Simulation summary

## ThCuGeN in P4/nmm
r2SCAN results
magnetic moment: 0.0 μB/atom

## LiMgGeO2(BO3) in Pbam, orthorhombic
r²SCAN+rVV10 results
magnetic moment: 0.0 μB/atom

## Mg11Mo12O48 in P-1, triclinic
r²SCAN+U results
density: 3.82 g/cm³
energy above competing phases: 60 meV/atom

## Sc31As10S30 in P-1, triclinic
r²SCAN+rVV10 results
shear modulus: 35 GPa
Young's modulus: 87 GPa

## Sc4RuBr6 in Pbam
r²SCAN+rVV10 results
density: 4.06 g/cm³
energy above competing phases: 46 meV/atom
cohesive energy: 4.50 eV/atom

## NiSnF6 in R-3
r2SCAN results
volume: 13 Å³/atom
measured: volume 13.18 Å³/atom (diffraction)

## AgBiCu15Ga8Al7Te32 in P-4
r²SCAN, from the elastic constants results
longitudinal sound speed of a polycrystal: 3.87 km/s
shear sound speed of a polycrystal: 2.03 km/s
Debye temperature from the elastic constants: 222 K

## Zr6ON2 (112) in Pnnm, orthorhombic
r2SCAN results
work function: 3.4 eV

## CoCuZnGa in F-43m
r2SCAN results
bulk modulus: 137 GPa

## G-La2Si2O7 in P21/c, monoclinic
r2SCAN results
elongation of the equilibrium shape: 1.08
flatness of the equilibrium shape: 1.48
share of the equilibrium shape on its main form of face: 26 %
mean surface energy of the equilibrium shape: 1.07 J/m²
formation energy of a 5 nm particle: -3.357 eV per atom
sphericity of the equilibrium shape: 0.90

## HgCdTeSe in I212121, orthorhombic
r²SCAN+rVV10 results
bulk modulus: 48 GPa

## KY2AgO4 in P-3m1, trigonal
r2SCAN results
formation energy: -2.8 eV/atom

## GeVO4 in I41md
r²SCAN+U results
bulk modulus: 259 GPa

## Y4Mg3Si2 in P2/m
r2SCAN results
formation energy: -0.4 eV/atom

## Ni2O3 in R-3, rhombohedral
r²SCAN+U results
calculated least direct gap: 0.73 eV

## LiYSnWO6 (001) in P21, monoclinic
r2SCAN results
surface energy: 0.3 J/m2

## Ca3MgSnTe5 in P3m1, trigonal
G0W0 with spin-orbit coupling results
calculated band gap: 1.6 eV

## YInAs2 in P3m1, trigonal
r2SCAN results
density: 5.39 g/cm³
energy above competing phases: 229 meV/atom
cohesive energy: 3.94 eV/atom

## Ba31O30(OH)Br in P1, triclinic
PBE0 results
volume: 21 Å³/atom

## Ru2GeSi in P21
r2SCAN results
magnetic moment: 0.0 μB/atom

## Ti4Co7Ge4 in P-43m, cubic
r2SCAN results
shear modulus: 94 GPa
Young's modulus: 242 GPa

## Cs2AgI3 in Pnma, orthorhombic
r²SCAN+rVV10 results
shear modulus: 6 GPa
Young's modulus: 15 GPa

## Ba4Ge5Si3O20 in P1, triclinic
a search for surface states (r²SCAN) results
remark: may differ on a face or cut of like energy
calculated part of the gap that surface states fill: 0.37 eV
calculated reach of filled surface states into the gap: 0.21 eV
calculated reach of empty surface states into the gap: 0.16 eV

## LuScAl2O6 (010) in Pmc21, orthorhombic
r2SCAN results
surface energy: 1.8 J/m2